SrPbF4 [#166]
functional: PBE
theoretical band gap: 4.65 eV

L10 PdAu
functional: PBE
Drude plasma energy (mean over directions): 6.186 eV
Drude plasma energy (in the basal plane): 6.364 eV
Drude plasma energy (along c): 5.815 eV
resistivity times mean free path, ρλ (mean over directions): 9.769 10⁻¹⁶ Ω m²
resistivity times mean free path, ρλ (in the basal plane): 8.739 10⁻¹⁶ Ω m²
resistivity times mean free path, ρλ (along c): 12.78 10⁻¹⁶ Ω m²

NbW2MoSe8 [#25]
functional: LDA
density of states within about 0.4 eV of the Fermi level: 0.264 states/eV per atom

InGa2Al2Sb5 [Cm], neutral Sb-on-Ga antisite (site 1 of 2), 30-atom cell
functional: PBEsol
remark: doubtful
net spin moment of the cell: 0.215 μB
largest spin moment on one atom: 0.018 μB

GaAlIn2O6 [#8]
functional: MACE-MPA-0 (machine-learned potential)
bulk modulus: 145 GPa

ordered GeS0.5Se0.5 [#26], sheet, 1 layer
functional: rev-vdW-DF2
ionization potential: 4.80 eV
experiment: GeS0.5Se0.5 (alloy, Pnma): ionisation energy = 5.6 eV (XPS)

zinc blende indium monophosphide(110) [#216], 10.5 Å film
functional: PBE
ionization potential: 5.18 eV
experiment: ionisation energy = 5.69 eV (zincblende, (110) face, 300 K, photoemission)

MgZn3SnSiO8 [#160]
functional: r2SCAN
volume: 10.6 Å³ per atom